Computed values

When MgAl2TiO6 (space group R3, #146) (-3.6% uniaxial strain parallel to [0001]) is calculated with MACE-MPA-0 (machine-learned potential), the lowest Γ-point phonon frequency excluding acoustic modes (imaginary reported as negative) is 237.3 cm⁻¹.

We ran SOGGA11 on ScAlF6 (space group Fm-3m, #225) and found that its ΔHf is -3.5 eV atom⁻¹.

We ran HSE06 on Na3ScCl6 (space group R-3, #148) and found that its calculated Eg is 5.7 eV.

We ran HSE06 on RbInSe (space group Cmcm, #63) (-1% uniaxial strain parallel to [010]) (remark: doubtful: the run may have ended in a false, metastable or unconverged electronic or spin state) and found that its calculated Eg is 0.5 eV.

When Sr3SSe2 (space group P-3m1) (+1% uniaxial strain along [1-100], other dimensions held) is calculated with HISS, the lowest Γ-point phonon frequency excluding acoustic modes (imaginary reported as negative) is 77.93 cm⁻¹.

We ran r2SCAN on LaAuSe2 (space group C2/m, #12) and found that its lowest Γ-point phonon frequency excluding acoustic modes (imaginary reported as negative) is 42.68 cm⁻¹, its one-third of the trace of the high-frequency dielectric tensor is 6.995 and its static refractive index n(0) averaged over directions is 2.645.

We ran sX-LDA on LiScPtSn (space group F-43m, #216) and found that its calculated Eg (direct) is 1.283 eV.

We ran PBEsol on Cd3HgSSeTe2 (space group Cm, #8) and found that its B0 is 47 GPa.

When 3R-tungsten disulfide (space group R3m, #160) (+2.4% uniaxial strain parallel to [1-100]) is calculated with PET-OMAD-S+D3(BJ) (machine-learned potential), the mean atomic volume is 17 Å³/atom. When unstrained WS2 (R3m) is measured, the volume is 17.74 Å³/atom (diffraction).

We ran PET-OMat-S+D3(BJ) (machine-learned potential) on AlGeTe (space group R-3m, #166) (remark: without LO-TO splitting) and found that its highest phonon wavenumber at q = 0 (without LO–TO splitting) is 396 cm⁻¹.

When Ba3CoO6 (space group C2/m) is calculated with r2SCAN+rVV10, the ΔHf is -2.1 eV atom⁻¹.

When Mg2CuAlSe4 (space group I-42m, #121) ((100)-plane biaxial strain: -3%) is calculated with r2SCAN+D4+SOC, the calculated Eg is 2.0 eV.